Simulation summary

Compound & Space group & Case & observed & Theory & Cell volume per atom [Å³/atom] \\
\hline
Hf2TiSiO8 & Cmm2 & - & - & DFT (r2SCAN) & 10.7 \\
zincblende CdSe & F-43m & -1.5% strain applied along the [111] axis & unstrained CdSe (P63mc): volume 28.05 Å³/atom (diffraction) & DFT-PBEsol & 28.1 \\
MgCdO2 & R-3m & - & - & DFT-PBEsol & 11.1 \\
CdAs2 & I4_122 & - & - & DFT (r2SCAN) & 25.5 \\
Y3Ru2Au & P4/mmm & - & - & r²SCAN-L & 20.9 \\
YAg2Si2 & I4/mmm & - & - & hybrid DFT (HSE06) & 18.4 \\
Ti4Ru3Al & Pmmm & - & - & r²SCAN+D3(BJ)-ATM+SOC & 14.6 \\
CaAg2Ge2 & Fmmm & - & CaAg2Ge2 (I4/mmm): volume 20.49 Å³/atom (diffraction) & hybrid DFT (HSE06) & 20.6 \\
PdB & I4/mmm & - & - & rev-vdW-DF2 & 13.6 \\
K2TlCl3 & Immm & +0.5% biaxial strain in the (100) plane & - & DFT (r2SCAN) & 32.1 \\
COS & R3m & at p = 4.5 GPa & - & r²SCAN+rVV10 & 15.6 \\
Zr5Nb3 & P4/mmm & - & - & DFT-PBEsol & 20.1 \\
LuScTe2BrCl & Pmm2 & -3% biaxial strain in the (001) plane & - & DFT (LDA) & 27.6 \\
Mg2AsP7 & P1 & - & - & hybrid DFT (HSE06) & 20.1 \\
ScGaAl2N4 & P-42m & -4.5% strain applied along the [001] axis & - & DFT (r2SCAN) & 11.5 \\
CaMg2Pd2 & I4/mmm & - & - & PET-OMat-S (machine-learned potential) & 21.4 \\
GaAl3P3As & P3m1 & - & - & DFT-PBEsol & 21.0 \\
VGe2I6 & C2/m & - & - & DFT (LDA) & 32.4 \\
Mg3Zn2O5 & R-3m & +0.8% (0001) biaxial strain & - & PET-OMAD-S (machine-learned potential) & 9.6 \\
TiIrSi & Pnma & - & - & DFT-PBEsol & 14.3 \\
MgSnTe2 & R-3m & at 0.5 GPa & - & DFT (r2SCAN) & 29.2 \\
CdZn4S2Te3 & R3m & - & - & r²SCAN+SOC & 26.1 \\
Mg3La2Ag & Pmm2 & - & - & hybrid DFT (HSE06) & 27.4 \\
Sc2GaN3 & I4/mmm & - & - & hybrid DFT (HSE06) & 10.7 \\
Tl3AsSe3 & R3m & - & volume 28.50 Å³/atom (diffraction) & DFT-PBEsol & 27.8 \\
InGa4P2Sb3 & R3m & - & - & hybrid DFT (HSE06) & 26.5 \\
Mg4Zn4S7Se & P3m1 & - & - & r²SCAN+SOC & 21.5 \\
Ba2CoAuN & P4/mmm & - & - & DFT (LDA) & 21.8 \\
HfSiC2 & Pmc2_1 & -3.6% (001) biaxial strain & - & PET-OMAD-S (machine-learned potential) & 12.1 \\
InGeSb & P2_13 & - & - & HISS & 26.7 \\
CsYCdI6 & P312 & - & - & DFT (r2SCAN) & 50.9 \\
Cs3RbS2 & P-4m2 & - & - & DFT (r2SCAN) & 43.9 \\